Bi2Te3 (R-3m)
functional: PBE+D3(BJ)
Hill-averaged shear modulus GH: 23.54 GPa
aggregate Young's modulus Y (VRH): 58.65 GPa
second-order elastic constant C11: 75.22 GPa
second-order elastic constant C12: 18.25 GPa
second-order elastic constant C13: 27.73 GPa
experiment: shear modulus = 18 GPa (polycrystal, 300 K, resonant ultrasound), Young's modulus = 32.4 GPa (single crystal, bulk, nanoindentation), C11 = 68.5 GPa (280 K, ultrasound), C12 = 21.77 GPa (single crystal, 300 K), C13 = 27.04 GPa (single crystal, 300 K)

LiAuCu (Imma)
functional: PET-MAD-S 1.6 (machine-learned potential)
Hill-averaged shear modulus GH: 40.07 GPa
aggregate Young's modulus Y (VRH): 102.7 GPa
Poisson's ratio (Voigt–Reuss–Hill average): 0.281
longitudinal acoustic velocity (polycrystalline average): 3.759 km s⁻¹
isotropic aggregate VS: 2.074 km s⁻¹
ΘD (elastic): 273.7 K

1T-SnSSe
functional: rev-vdW-DF2
Hill-averaged shear modulus GH: 19.66 GPa
aggregate Young's modulus Y (VRH): 49.46 GPa
second-order elastic constant C11: 105.4 GPa
second-order elastic constant C12: 29.36 GPa
second-order elastic constant C13: 17.90 GPa

Ga4AlN5 (R3m)
functional: SevenNet-0+D3(BJ) (machine-learned potential)
Hill-averaged shear modulus GH: 90.52 GPa
aggregate Young's modulus Y (VRH): 234.8 GPa
second-order elastic constant C11: 346.1 GPa
second-order elastic constant C12: 132.4 GPa
second-order elastic constant C13: 101.3 GPa
second-order elastic constant C33: 372.8 GPa

CrTi3HfN5 (I4mm)
functional: PET-OMat-S (machine-learned potential)
Hill-averaged shear modulus GH: 138.1 GPa
aggregate Young's modulus Y (VRH): 350.0 GPa
second-order elastic constant C11: 443.3 GPa
second-order elastic constant C12: 182.2 GPa
second-order elastic constant C13: 127.5 GPa
second-order elastic constant C33: 497.3 GPa

Cd2STe (R3m)
functional: PBEsol
remark: doubtful
Hill-averaged shear modulus GH: 14.28 GPa
aggregate Young's modulus Y (VRH): 39.01 GPa
second-order elastic constant C11: 71.40 GPa
second-order elastic constant C12: 38.73 GPa
second-order elastic constant C13: 34.63 GPa
second-order elastic constant C33: 79.51 GPa

Ga6AlSb2As5 (Cm)
functional: GFN1-xTB (tight binding)
Hill-averaged shear modulus GH: 26.62 GPa
aggregate Young's modulus Y (VRH): 69.06 GPa
Poisson's ratio (Voigt–Reuss–Hill average): 0.297
Vickers hardness (empirical model): 4.020 GPa
longitudinal acoustic velocity (polycrystalline average): 4.271 km s⁻¹
isotropic aggregate VS: 2.295 km s⁻¹

Mg2CdCaTe4 (Cm)
functional: PBEsol
Hill-averaged shear modulus GH: 6.87 GPa
aggregate Young's modulus Y (VRH): 19.27 GPa
Poisson's ratio (Voigt–Reuss–Hill average): 0.402
longitudinal acoustic velocity (polycrystalline average): 3.189 km s⁻¹
isotropic aggregate VS: 1.292 km s⁻¹

MoO2Se (P4/mmm)
functional: PET-OMat-S (machine-learned potential)
Hill-averaged shear modulus GH: 71.89 GPa
aggregate Young's modulus Y (VRH): 179.9 GPa
second-order elastic constant C11: 396.7 GPa
second-order elastic constant C12: 36.04 GPa
second-order elastic constant C13: 21.74 GPa
second-order elastic constant C33: 196.1 GPa

GeS (R3m)
functional: PBEsol
Hill-averaged shear modulus GH: 36.87 GPa
aggregate Young's modulus Y (VRH): 89.12 GPa
second-order elastic constant C11: 123.9 GPa
second-order elastic constant C12: 27.64 GPa
second-order elastic constant C13: 31.27 GPa

Cd2AsI (R3m)
functional: LDA
remark: doubtful
Hill-averaged shear modulus GH: 7.55 GPa
aggregate Young's modulus Y (VRH): 20.99 GPa
second-order elastic constant C11: 65.11 GPa
second-order elastic constant C12: 46.83 GPa
second-order elastic constant C13: 11.57 GPa
second-order elastic constant C33: 39.85 GPa

SrZrPd2Bi2 (R3m)
functional: PET-OMat-S (machine-learned potential)
Hill-averaged shear modulus GH: 27.92 GPa
aggregate Young's modulus Y (VRH): 72.05 GPa
second-order elastic constant C11: 113.7 GPa
second-order elastic constant C12: 47.28 GPa
second-order elastic constant C13: 36.51 GPa
second-order elastic constant C33: 68.07 GPa

ZnSnO3 (C2/m)
functional: PBEsol
Hill-averaged shear modulus GH: 47.20 GPa
aggregate Young's modulus Y (VRH): 126.2 GPa

Na2CoGaO4 (P-3m1)
functional: SevenNet-0 (machine-learned potential)
Hill-averaged shear modulus GH: 40.44 GPa
aggregate Young's modulus Y (VRH): 105.0 GPa
second-order elastic constant C11: 159.8 GPa
second-order elastic constant C12: 83.44 GPa
second-order elastic constant C13: 28.73 GPa
second-order elastic constant C33: 184.1 GPa

hexagonal BaCl2
functional: PBE+D3(BJ)
Hill-averaged shear modulus GH: 15.30 GPa
aggregate Young's modulus Y (VRH): 40.28 GPa
total-energy difference E − E_Pnma: 3.22 meV atom⁻¹
Poisson's ratio (Voigt–Reuss–Hill average): 0.317
longitudinal acoustic velocity (polycrystalline average): 3.785 km s⁻¹

CsCl-type RuSi (Pm-3m)
functional: PBEsol
Hill-averaged shear modulus GH: 120.7 GPa
aggregate Young's modulus Y (VRH): 316.3 GPa
total-energy difference E − E_P213: -10.47 meV atom⁻¹

Mo3Ag (Pm-3n)
functional: PET-OMat-S (machine-learned potential)
Hill-averaged shear modulus GH: 41.72 GPa
aggregate Young's modulus Y (VRH): 117.4 GPa
second-order elastic constant C11: 340.3 GPa
second-order elastic constant C12: 143.8 GPa
second-order elastic constant C44: 21.48 GPa
Poisson's ratio (Voigt–Reuss–Hill average): 0.407

InSb-I
functional: LDA
Hill-averaged shear modulus GH: 21.76 GPa
aggregate Young's modulus Y (VRH): 56.42 GPa
second-order elastic constant C11: 65.50 GPa
second-order elastic constant C12: 36.61 GPa
second-order elastic constant C44: 28.64 GPa
Poisson's ratio (Voigt–Reuss–Hill average): 0.297
experiment: shear modulus = 22.1 GPa (isotropic average of measured elastic constants), Young's modulus = 61.9 GPa (zincblende, isotropic polycrystal average), C11 = 67.2 GPa (zincblende, 298 K), C12 = 36.7 GPa (single crystal, 298 K, adiabatic), C44 = 30.2 GPa (ZnS type, single crystal, adiabatic), Poisson's ratio = 0.298 (isotropic average of measured elastic constants)

TaW2O8 (Cmmm)
functional: CHGNet 0.3.0 (machine-learned potential)
Hill-averaged shear modulus GH: 98.79 GPa
aggregate Young's modulus Y (VRH): 260.2 GPa
Poisson's ratio (Voigt–Reuss–Hill average): 0.317
longitudinal acoustic velocity (polycrystalline average): 6.627 km s⁻¹
isotropic aggregate VS: 3.432 km s⁻¹
ΘD (elastic): 497.1 K

MoN (P63/mmc)
functional: PET-OMat-S (machine-learned potential)
Hill-averaged shear modulus GH: 203.1 GPa
aggregate Young's modulus Y (VRH): 511.9 GPa
total-energy difference E − E_P63mc: 11.80 meV atom⁻¹
Poisson's ratio (Voigt–Reuss–Hill average): 0.261
longitudinal acoustic velocity (polycrystalline average): 8.324 km s⁻¹
isotropic aggregate VS: 4.737 km s⁻¹
experiment: MoN (P63mc): shear modulus = 190 GPa (ultrasonic sound velocities)

MnFeCo6 (Fm-3m)
functional: PET-OMat-S (machine-learned potential)
Hill-averaged shear modulus GH: 76.67 GPa
aggregate Young's modulus Y (VRH): 185.3 GPa
second-order elastic constant C11: 158.0 GPa
second-order elastic constant C12: 79.77 GPa
second-order elastic constant C44: 120.0 GPa
Poisson's ratio (Voigt–Reuss–Hill average): 0.208

Ni2FeCo (Pmm2)
functional: PET-OMat-S (machine-learned potential)
Hill-averaged shear modulus GH: 82.73 GPa
aggregate Young's modulus Y (VRH): 174.5 GPa
Poisson's ratio (Voigt–Reuss–Hill average): 0.054
longitudinal acoustic velocity (polycrystalline average): 4.472 km s⁻¹
isotropic aggregate VS: 3.070 km s⁻¹
ΘD (elastic): 447.8 K

tetragonal rutile SnO2
functional: MACE-MPA-0 (machine-learned potential)
Hill-averaged shear modulus GH: 84.54 GPa
aggregate Young's modulus Y (VRH): 218.2 GPa
second-order elastic constant C11: 218.9 GPa
second-order elastic constant C12: 139.3 GPa
second-order elastic constant C13: 130.1 GPa
second-order elastic constant C33: 355.1 GPa
experiment: shear modulus = 98 GPa (polycrystal, ultrasonic), Young's modulus = 262 GPa (single crystal, Voigt-Reuss-Hill average of ultrasonic elastic constants), C11 = 261.7 GPa (cassiterite (rutile structure), 298 K), C12 = 177 GPa (single crystal, ultrasonic pulse superposition), C13 = 155.5 GPa (cassiterite (rutile structure), 298 K), C33 = 449.6 GPa (cassiterite (rutile structure), 298 K)

Pb2SnTiO6 (P4/mmm)
functional: MACE-MPA-0 (machine-learned potential)
Hill-averaged shear modulus GH: 80.81 GPa
aggregate Young's modulus Y (VRH): 207.7 GPa
second-order elastic constant C11: 274.2 GPa
second-order elastic constant C12: 109.2 GPa
second-order elastic constant C13: 106.2 GPa
second-order elastic constant C33: 259.2 GPa